DFT results

PdCo in P-6m2 was studied in PET-OMat-S (machine-learned potential), where its volume equals 13.4 Å³/atom.
Within DFT-PBEsol, NiPtIr2Si4 in Pm (ε_biax = -1% in the (100) plane) is found to have a volume of 13.7 Å³/atom.
Within SevenNet-l3i5 (machine-learned potential), CuNb2 in P4/mmm (remark: doubtful: it relaxed to a cell whose proportions differ from the given one's by over 8%) is found to have a volume of 18.4 Å³/atom.
4H-MnSrO3 in P63/mmc (uniaxial strain ∥ [1-100]: +0.8%) was studied in CHGNet 0.3.0 (machine-learned potential) (remark: not the ground state), where its volume equals 12.3 Å³/atom. In the lab, unstrained MnSrO3 (P63/mmc) shows a volume of 11.64 Å³/atom (diffraction).
Ga2InSb3 in Cm (Cm ordering, 50% unlike pairs) was studied in DFT-PBEsol, where its volume equals 30.5 Å³/atom.
SnZrHfS6 in P3m1 (ε_biax = -1% in the (0001) plane) was studied in PBE+D3(BJ), where its volume equals 21.6 Å³/atom.
Pb2Sb2O5 in P-3m1 was studied in rVV10, where its volume equals 17.1 Å³/atom.
NiMg2 in P6222 (under 20 GPa pressure) was studied in MACE-MPA-0 (machine-learned potential), where its volume equals 14.1 Å³/atom.